DFT results

We ran r2SCAN on H2O6TeZr in R-3, no. 148 and found that its crystallographic density Dx is 5.742 g/cc, its mean nearest-neighbour distance is 1.561 Å, its a-axis length is 4.653 Å, its c-axis length is 14.66 Å and its mean distance d_avg of the 6 nearest atoms from the Zr site is 2.113 Å.

When PbTiO3 in Amm2 is calculated with r2SCAN, the crystallographic density Dx is 8.004 g/cc, the mean nearest-neighbour distance is 1.989 Å, the a-axis length is 3.907 Å, the b is 5.621 Å and the c-axis length is 5.726 Å. Experiment gives PbTiO3 (perovskite, P4mm) a density of 8.014 g/cm³ (from unit-cell volume).

We ran PBEsol on SnSi2Ge3 in Cm (Cm order with 50% unlike pairs) and found that its crystallographic density Dx is 4.615 g/cc, its mean nearest-neighbour distance is 2.436 Å, its a-axis length is 21.04 Å, its b is 4.049 Å, its c-axis length is 7.032 Å and its interaxial angle β in the conventional cell is 109.3 deg.

We ran PBE on F4GaRb in I-4m2, no. 119 and found that its crystallographic density Dx is 3.329 g/cc, its mean nearest-neighbour distance is 1.997 Å, its a-axis length is 7.683 Å, its c-axis length is 3.906 Å and its mean distance d_avg of the 8 nearest atoms from the Rb site is 3.004 Å.

We ran r2SCAN on Au2CdS4Sn in I-42m, no. 121 and found that its crystallographic density Dx is 6.476 g/cc, its mean nearest-neighbour distance is 2.474 Å, its a-axis length is 5.792 Å, its c-axis length is 11.51 Å and its mean distance d_avg of the 4 nearest atoms from the Au site is 2.500 Å.

When lead zirconate titanate 50/50 in Pmm2, no. 25 (relaxed from Pm) is calculated with PBEsol, the crystallographic density Dx is 7.937 g/cc, the mean nearest-neighbour distance is 2.033 Å, the a-axis length is 4.007 Å, the b is 7.933 Å, the c-axis length is 4.274 Å and the smallest separation between any lead atom and another atom is 2.469 Å.

When HfMoN2 in P4/mmm, no. 123 is calculated with PBEsol, the crystallographic density Dx is 11.80 g/cc, the mean nearest-neighbour distance is 2.144 Å, the a-axis length is 3.116 Å, the c-axis length is 13.15 Å and the mean distance d_avg of the 6 nearest atoms from the Mo site is 2.187 Å.

We ran PBE on BC3NiSc3 in Cm, no. 8 and found that its crystallographic density Dx is 4.275 g/cc, its mean nearest-neighbour distance is 1.887 Å, its a-axis length is 12.99 Å, its b is 3.403 Å, its c-axis length is 4.485 Å and its interaxial angle β in the conventional cell is 109.6 deg.

When Al4As2PSb in Pmm2, no. 25 is calculated with PBEsol, the crystallographic density Dx is 3.595 g/cc, the mean nearest-neighbour distance is 2.444 Å, the a-axis length is 4.065 Å, the b is 8.149 Å, the c-axis length is 5.723 Å and the mean distance d_avg of the 4 nearest atoms from the Al site is 2.491 Å.

We ran r2SCAN on Al2InN6Sc3 in P-1, no. 2 (ordered P-1 structure with 43% unlike-atom pairs) and found that its crystallographic density Dx is 5.000 g/cc, its mean nearest-neighbour distance is 2.099 Å, its a-axis length is 5.381 Å, its b is 6.913 Å and its c-axis length is 7.631 Å.

We ran PBEsol on molybdenum and found that its crystallographic density Dx is 10.41 g/cc, its mean nearest-neighbour distance is 2.709 Å, its a-axis length is 3.128 Å and its mean distance d_avg of the 8 nearest atoms from the Mo site is 2.709 Å. As measured, it has a density of 10.2 g/cm³ (cubic) and a = 3.15 Å.

When Ru4GeSi3 in R3 is calculated with LDA, the crystallographic density Dx is 8.937 g/cc, the mean nearest-neighbour distance is 2.386 Å, the a-axis length is 6.630 Å, the c-axis length is 8.217 Å and the mean distance d_avg of the 13 nearest atoms from the Ru site is 2.693 Å.

We ran LDA on CaLi2RbSe4 in I4mm, no. 107 and found that its crystallographic density Dx is 4.325 g/cc, its mean nearest-neighbour distance is 2.714 Å, its a-axis length is 3.938 Å, its c-axis length is 22.55 Å and its mean distance d_avg of the 12 nearest atoms from the Ca site is 3.159 Å.

When Ga2H2Sr in P-3m1, no. 164 is calculated with r2SCAN, the crystallographic density Dx is 4.849 g/cc, the a-axis length is 4.378 Å, the c-axis length is 4.726 Å and the mean distance d_avg of the 6 nearest atoms from the Sr site is 2.580 Å. Experimentally, it has a = 4.393, c = 4.699 Å.

We ran PBEsol on TiV3O8 in Cmmm and found that its crystallographic density Dx is 4.640 g/cc, its mean nearest-neighbour distance is 1.903 Å, its a-axis length is 6.417 Å, its b is 6.451 Å, its c-axis length is 5.684 Å and its mean distance d_avg of the 6 nearest atoms from the Ti site is 1.956 Å.

When aluminium is calculated with PBEsol, the crystallographic density Dx is 2.768 g/cc and the a-axis length is 4.015 Å. Measurements on Al (Fm-3m) find a density of 2.699 g/cm³ (99.996% Al) and a = 4.05 Å (fcc, 298 K, X-ray diffraction).

When ClCsGeI2 in Pmmm, no. 47 is calculated with PBE, the crystallographic density Dx is 4.194 g/cc, the mean nearest-neighbour distance is 3.086 Å, the a-axis length is 4.502 Å, the b is 5.260 Å, the c-axis length is 8.273 Å and the mean distance d_avg of the 2 nearest atoms from the Ge site is 2.630 Å.

When SiTi in Fm-3m, no. 225 (-0.5% (001) biaxial strain) is calculated with PBE, the crystallographic density Dx is 3.844 g/cc, the mean nearest-neighbour distance is 2.535 Å, the d_min(Si–first shell) is 2.535 Å, the longest Si bond length in the first coordination shell is 2.553 Å and the strain perpendicular to the (001) plane is 0.177 %. When unstrained SiTi (Pnma) is measured, the density is 4.32 g/cm³ (X-ray).

We ran PBE on In5AsSb4 in R3m and found that its crystallographic density Dx is 5.371 g/cc, its mean nearest-neighbour distance is 2.812 Å, its a-axis length is 4.633 Å, its c-axis length is 56.69 Å and its mean distance d_avg of the 4 nearest atoms from the As site is 2.757 Å.

We ran PBE+D3(BJ) on PtSe4Ta in P2/m, no. 10 and found that its crystallographic density Dx is 8.813 g/cc, its mean nearest-neighbour distance is 2.556 Å, its a-axis length is 5.742 Å, its b is 3.628 Å, its c-axis length is 6.258 Å and its interaxial angle β in the conventional cell is 90.48 deg.

When elemental iron in Fm-3m, no. 225 is calculated with LDA, the crystallographic density Dx is 9.600 g/cc, the mean nearest-neighbour distance is 2.391 Å, the a-axis length is 3.381 Å and the mean distance d_avg of the 12 nearest atoms from the Fe site is 2.391 Å. As measured, Fe (cubic) has a density of 7.87 g/cm³.

When InSbSe2Te in R3m, no. 160 is calculated with PBE+D3(BJ), the crystallographic density Dx is 6.340 g/cc, the mean nearest-neighbour distance is 2.823 Å, the a-axis length is 4.115 Å, the c-axis length is 27.98 Å and the mean distance d_avg of the 6 nearest atoms from the In site is 2.899 Å.

When Mg5ZnSe6 in Cmmm is calculated with PBE, the crystallographic density Dx is 4.433 g/cc, the mean nearest-neighbour distance is 2.726 Å, the a-axis length is 5.486 Å, the b is 16.45 Å, the c-axis length is 5.485 Å and the mean distance d_avg of the 6 nearest atoms from the Se site is 2.743 Å.

When AlAsNi2 in Pmn2_1, no. 31 is calculated with PBE, the crystallographic density Dx is 6.717 g/cc, the mean nearest-neighbour distance is 2.371 Å, the a-axis length is 3.532 Å, the b is 5.381 Å, the c-axis length is 5.704 Å and the mean distance d_avg of the 8 nearest atoms from the Al site is 2.552 Å.

We ran PBE on As3Ga4P in P-43m, no. 215 and found that its crystallographic density Dx is 4.830 g/cc, its mean nearest-neighbour distance is 2.438 Å, its a-axis length is 5.686 Å and its mean distance d_avg of the 4 nearest atoms from the As site is 2.478 Å.

We ran PBEsol on YSi2NbO8 in I-4m2 and found that its crystallographic density Dx is 4.598 g/cc, its mean nearest-neighbour distance is 1.722 Å, its a-axis length is 6.669 Å, its c-axis length is 5.943 Å and its mean distance d_avg of the 8 nearest atoms from the Y site is 2.277 Å.

We ran PBEsol on C3Ge2PbSi4 in I-4m2, no. 119 and found that its crystallographic density Dx is 5.338 g/cc, its mean nearest-neighbour distance is 2.078 Å, its a-axis length is 3.480 Å, its c-axis length is 25.72 Å and its mean distance d_avg of the 4 nearest atoms from the Pb site is 2.278 Å.

We ran PBEsol on CuSbSn8 in C222, no. 21 and found that its crystallographic density Dx is 7.284 g/cc, its mean nearest-neighbour distance is 2.794 Å, its a-axis length is 6.483 Å, its b is 11.67 Å, its c-axis length is 6.842 Å and its mean distance d_avg of the 8 nearest atoms from the Cu site is 2.764 Å.

When dihydrogen monoxide in C222_1, no. 20 is calculated with r2SCAN+D3(BJ), the crystallographic density Dx is 1.195 g/cc, the mean nearest-neighbour distance is 1.065 Å, the a-axis length is 4.329 Å, the b is 7.083 Å, the c-axis length is 6.531 Å and the smallest separation between any hydrogen atom and another atom is 0.995 Å. Measurements on H2O (C2221) find a = 4.5, b = 7.8, c = 5.56 Å (diffraction, on the paper's own axes). Measurements on H2O (ice Ih (hexagonal), P63/mmc) find a density of 0.92 g/cm³.

When CCdGeO in P3m1, no. 156 is calculated with r2SCAN, the crystallographic density Dx is 5.793 g/cc, the mean nearest-neighbour distance is 2.016 Å, the a-axis length is 3.533 Å, the c-axis length is 5.650 Å and the mean distance d_avg of the 4 nearest atoms from the Cd site is 2.230 Å.

We ran LDA on Pb2SeTe4Zn3 in Imm2, no. 44 and found that its crystallographic density Dx is 6.290 g/cc, its mean nearest-neighbour distance is 2.699 Å, its a-axis length is 4.270 Å, its b is 4.363 Å, its c-axis length is 34.01 Å and its mean distance d_avg of the 4 nearest atoms from the Pb site is 3.017 Å.

When SnCd3Se2Te2 in P4mm is calculated with rev-vdW-DF2, the crystallographic density Dx is 6.764 g/cc, the mean nearest-neighbour distance is 2.885 Å, the a-axis length is 4.229 Å, the c-axis length is 11.93 Å and the mean distance d_avg of the 3 nearest atoms from the Cd site is 2.949 Å.